Simulation summary

compound, space group, case, measured, functional, remark, result
Br7ClTaY, "P1, triclinic", "(100) in-plane biaxial strain of +2.4%, no out-of-plane cell relaxation", -, DFT (r2SCAN), -, calculated Eg (direct) 1.775 eV
GaN6Sc3Y2, "Cm, monoclinic", -, -, DFT (PBEsol), -, effective mass of electrons 0.25 m₀
β-CuPd, -, -, volume 13.34 Å³/atom (diffraction), MEAM (force field), -, cell volume per atom 12.7 Å³/atom
CdO3Zn2, "P3m1, trigonal", "(0001) biaxial strain, ε = -2%", -, DFT (PBE), -, out-of-plane strain ε⊥ for the (0001) orientation 1.777 %
W2SnS5Se, -, sheet, -, HSE06@PBE, doubtful, VBM depth below vacuum 5.78 eV
NiAs-type MoN, -, uniaxial strain ε = +4.5% along [11-20], unstrained MoN (hexagonal): density 9.18 g/cm³ (theoretical (full) density), DFT (PBEsol), -, lattice parameter c 5.587 Å; ρ_calc 9.113 g cm⁻³; average nearest-neighbor distance 2.162 Å; minimum first-shell distance around N 2.162 Å; longest N bond length in the first coordination shell 2.177 Å; strain averaged over the two transverse directions -1.086 %
BeO, "F-43m, cubic", -, "BeO (P63mc): band gap 10.59 eV (ground-state structure, not zinc-blende)", PBE+D3, -, calculated Eg (direct) 7.335 eV
Cd3F8Sr, "Pm-3m, cubic", at 2 GPa, -, HSE06@PBE, -, calculated VBM–CBM gap 5.63 eV
Ag2AlGaSe4, "I-4, tetragonal", -, -, PET-OMAD-S+D3(BJ) (machine-learned potential), without LO-TO splitting, ω_max(Γ) 355 cm^-1
HfPtSe2Te2, "P2/m, monoclinic", -, -, DFT-LDA, -, density of states N(E) averaged over approximately EF ± 0.2 eV 0.239 states/eV per atom
CdO, "F-43m, cubic", -, "CdO (rocksalt, Fm-3m): highest zone-centre phonon 262 cm⁻¹ (infrared measurements)", PET-MAD-S 1.6 (machine-learned potential), without LO-TO splitting, ω_max(Γ) 343 cm^-1
AgIn2NiPd, "P3m1, trigonal", "(0001) biaxial strain, ε = +1.5%", -, DFT (PBEsol), -, calculated VBM–CBM gap 0.00 eV